Ba5CaMg4 in P4/mmm, (101) surface, 16.7 Å film
functional: DFT (LDA)
electronic DOS in a window of about ±0.2 eV centered on the Fermi energy: 1.002 states/eV per atom

ilmenite-type LN in R3̄, point defect Ni(Li), 1 in 8
functional: r2SCAN+rVV10
net magnetic moment of the simulation cell (spin only): 1 Bohr magnetons
highest spin magnetic moment among all atomic sites: 1.405 Bohr magnetons

Ba₂P(001) in Fd3̄m, 9.8 Å film
functional: r2SCAN+SOC
specific surface energy: 0.32 J/m^2

Sb₂SnTe₄ in R3̄m, point defect P(Sb), 1 in 8
functional: r2SCAN+rVV10
a: 4.307 Å
c-axis lattice parameter: 42.06 Å
⟨d⟩ from the doped site to its 6 NNs: 2.970 Å
change in average atomic volume: -1.225 %

Hg5S2Te3 in F222, I substituting for Te (site 1 of 2), 1 in 9
functional: r2SCAN+D3(BJ)
energy of substitution: -0.02 eV

Co₃Fe₂ in P3m1, point defect Al(Fe) (site 1 of 4), 6.25% Al
functional: DFT (PBEsol)
remark: doubtful
a: 2.452 Å
c-axis lattice parameter: 19.88 Å
⟨d⟩ from the doped site to its 12 NNs: 2.483 Å
change in average atomic volume: 1.063 %

Hf₄Se, (100) slab, about 8 Å thick, with Sn for the outermost Hf
functional: HSE12s
remark: doubtful: this k-mesh is coarse for a metal
work function φ: 4.63 eV

AuBa₂P(112̄0) in R3̄m, 4.6 Å film
functional: hybrid DFT (HSE06)
computed energy band gap: 1.73 eV

RhPt2Zn in I4/mmm, neutral Pt-on-Zn antisite, 32-atom cell, from the pure elements
functional: DFT (PBEsol)
E_f: 0.72 eV

PRu₂SiSr in I4mm, point defect Va(Sr)[0], 25-atom cell
functional: DFT (PBEsol)
electronic DOS in a window of about ±0.4 eV centered on the Fermi energy: 0.479 states/eV per atom

Ni₆ScSi₆ in P3̄1m, point defect Mn(Ni), 1 in 18
functional: DFT (PBEsol)
electronic DOS in a window of about ±0.4 eV centered on the Fermi energy: 0.546 states/eV per atom

AuMg₃Pd in Cmcm
functional: DFT (r2SCAN)
electronic DOS in a window of about ±0.2 eV centered on the Fermi energy: 0.281 states/eV per atom

F₆LiRbRh(112̄0) in P312, 10.5 Å film
functional: DFT (r2SCAN)
average nearest-neighbor distance: 1.964 Å
film thickness (nucleus to nucleus): 9.777 Å
minimum atomic pair distance r_min: 1.712 Å

Al₃As₃Ga₅P₅ in P1, point defect Va(Ga)[0] (site 1 of 5), 32-atom cell
functional: DFT (PBEsol)
remark: doubtful: the moment doesn't fit the electron count, so bands are partly filled on this k-mesh
net magnetic moment of the simulation cell (spin only): 0.556 Bohr magnetons
highest spin magnetic moment among all atomic sites: 0.093 Bohr magnetons

Cu₅In₄Ni₃(101̄0) in P3̄m1, 11.1 Å film
functional: DFT (PBEsol)
computed energy band gap: 0.00 eV

SnYbZn(101̄0) in P6₃mc, 15.9 Å film
functional: DFT (r2SCAN)
computed energy band gap: 0.00 eV
experiment: bulk SnYbZn (P63mc): band gap = 0 eV (metallic, no gap)

CoPt(101) in I4₁/amd, 10.0 Å film
functional: DFT (r2SCAN)
electronic DOS in a window of about ±0.2 eV centered on the Fermi energy: 0.857 states/eV per atom
degree of spin polarisation around EF: -68.23 %
highest spin magnetic moment among all atomic sites: 2.203 Bohr magnetons

L12 Fe₃Ge, point defect Mg(Fe), 1 in 24
functional: DFT (PBEsol)
electronic DOS in a window of about ±0.4 eV centered on the Fermi energy: 0.938 states/eV per atom
degree of spin polarisation around EF: -50.78 %
net magnetic moment of the simulation cell (spin only): 46.56 Bohr magnetons
highest spin magnetic moment among all atomic sites: 2.207 Bohr magnetons

C₃N in Cmmm, point defect S(N), 12.5% S
functional: r2SCAN+D3(BJ)
a: 4.254 Å
cell length b: 7.364 Å
c-axis lattice parameter: 6.316 Å
average nearest-neighbor distance at the doped site: 1.495 Å
change in average atomic volume: -1.267 %

Hf₂N₂O(010) in P2₁/m, 5.1 Å film
functional: HISS
computed energy band gap: 2.91 eV

CaCdMg₂Se₂Te₂ in I4/mmm
functional: DFT (r2SCAN)
remark: doubtful: the cell and its end members may not have kept one structure
energy relative to the composition-weighted average of CaMg₂CdSe₄ and CaMg₂CdTe₄ in their I4/mmm forms: 26.76 meV/atom

Co₂YZn in R3m, point defect Znᵢ[0], 32-atom cell, from the pure elements
functional: DFT (PBEsol)
E_f: 0.29 eV

NiPtBi2 in P-3m1
functional: PET-OMat-S (machine-learned potential)
enthalpy of formation: -0.14 eV per atom

Ag₈As(100) in I4/mmm, 17.3 Å film
functional: hybrid DFT (HSE06)
work function φ: 4.03 eV

C₂Ge₄SiSn in I4̄
functional: DFT (PBEsol)
cell volume per atom: 17.2 Å3/atom

Fe6PtPdNi4 in P4mm, Cu substituting for Ni (site 3 of 4), 12.5% Cu
functional: DFT (PBEsol)
electronic DOS in a window of about ±0.4 eV centered on the Fermi energy: 0.807 states/eV per atom
degree of spin polarisation around EF: -46.38 %
net magnetic moment of the simulation cell (spin only): 38.17 Bohr magnetons
highest spin magnetic moment among all atomic sites: 2.751 Bohr magnetons

CoMnPd₆ in P4/mmm, point defect Va(Co)[0], 32-atom cell, from the pure elements
functional: DFT (r2SCAN)
E_f: 1.09 eV

CuGaMn, (112̄0) slab, about 8 Å thick
functional: hybrid DFT (HSE06)
computed energy band gap: 0.00 eV

FeCo4Pd5PtCu in Pm
functional: MACE-MPA-0 (machine-learned potential)
cell volume per atom: 13.6 Å3/atom

Ge₃Zr₅ in P6₃/mcm, point defect Sb(Ge), 1 in 12
functional: PET-OMat-S (machine-learned potential)
energy of substitution: 0.39 eV

GaSe₂ in P1̄, nanosheet, 2 layers
functional: HSE06+D3
electron effective mass: 0.30 mₑ

Ti2NbMn3 in P4/mmm, neutral Ti vacancy, 24-atom cell, from the pure elements
functional: r2SCAN+rVV10
remark: doubtful
E_f: 3.67 eV